Calculated properties

We ran r²SCAN on a (011) slab of α-Nb2C [Pnma, #62] and found that its surface energy is 2.7 J/m². When a (001) slab of PdCuZn3 [Pnma, #62] is calculated with r²SCAN, the surface energy is 1.4 J/m². We ran r²SCAN on Zr2PtAl3 [R-3m, #166] and found that its density is 7.36 g/cm³, its energy above competing phases is -16 meV/atom, its cohesive energy is 5.53 eV/atom and its states at Fermi level is 0.29 per eV per atom. When Ir4Cu2B3 [Amm2, #38] is calculated with r²SCAN, the shear modulus is 107 GPa and the Young's modulus is 282 GPa. When ScNi3 [Pm-3m] is calculated with r²SCAN, the largest atomic moment is 0.30 μB, the magnetisation is 0.15 T, the size of the spin polarisation at Fermi level is 78 % and the lead of parallel spins over the best other order is 19 meV per magnetic atom. We ran r2SCAN+rVV10, Reuss's bound at 300 K on GaSn2Bi [I-42d, #122] and found that its Reuss bulk modulus at 300 K by r2SCAN is 42.9 GPa. We ran r²SCAN on NbZn5 [P4/mmm, #123] and found that its volume is 15 Å³ per atom. When La3NdHf4O14 [R-3m, #166] is calculated with r²SCAN, the bulk modulus is 177 GPa. Experimentally, FeAsSe (P21/c) has a band gap of 0.6 eV (arsenopyrite type, ceramic, thermal gap, from data at 600-900 K, resistivity versus temperature). When arsenopyrite-type FeAsSe is calculated with r²SCAN, the calculated least direct gap is 1.01 eV. When OsZn16Sn15Sb16P16 [P1] is calculated with HSE06, the calculated band gap is 0.8 eV. In experiments on ScSb (Fm-3m), the formation enthalpy is -224 kJ/mol (298 K, direct synthesis calorimetry). We ran PBEsol on rock-salt ScSb and found that its formation energy is -1.0 eV per atom. We ran PBEsol on C15 HfNi2 [Fd-3m, #227] and found that its bulk modulus is 198 GPa. When a (11-20) slab of GdMgPd [P-62m, #189] is calculated with r²SCAN, the surface energy is 1.0 J/m². We ran r2SCAN+U+rVV10 on NiTeO4 [P21/c, #14] and found that its density is 6.35 g/cm³ and its energy above competing phases is -54 meV/atom. When ordered Hf0.5Ti2.5N2 [C2/m, #12] is calculated with r²SCAN, the bulk modulus is 216 GPa. We ran r²SCAN on a (101) slab of TiPd5Ge [P4/mmm, #123] and found that its work function is 4.5 eV. We ran r²SCAN on a (100) slab of monticellite (CaMgSiO4) and found that its ionization potential is 4.0 eV. When a (211) slab of Ca6ZrO8 [Fm-3m, #225] is calculated with the study of adsorption in HSE06+D4 (starting from r2SCAN's structures), the adsorption energy of H2O by HSE06+D4 is -1.25 eV, the adsorption energy of NH3 by HSE06+D4 is -1.30 eV and the adsorption energy of H2O less that of NH3 by HSE06+D4 is 0.05 eV. We ran HSE06 on CdIn2SnAs4 [I-42m, #121] and found that its calculated band gap is 0.3 eV. When UFe3B2 [P6/mmm, #191] is calculated with r²SCAN, the net magnetic moment is 0.2 μB per atom. When ScMg2Ag [Cmcm, #63] is calculated with r²SCAN, the volume is 21 Å³ per atom. We ran HSE06 on AgCu7In8S16 [I-4, #82] and found that its volume is 22 Å³ per atom. We ran r2SCAN+rVV10 on a (110) slab of Sc5Cu4Ag [P4/mmm, #123] and found that its work function is 3.7 eV. Measurements on TaON (P21/c) find a smallest direct gap of 2.67 eV (powder, optical) and a band gap of 2.4 eV (powder, metal-loaded photocatalyst). When baddeleyite-type TaON is calculated with HSE06, the calculated least direct gap is 3.40 eV, the calculated band gap with spin-orbit coupling is 3.16 eV, the density is 11.01 g/cm³ and the energy above competing phases is -38 meV/atom.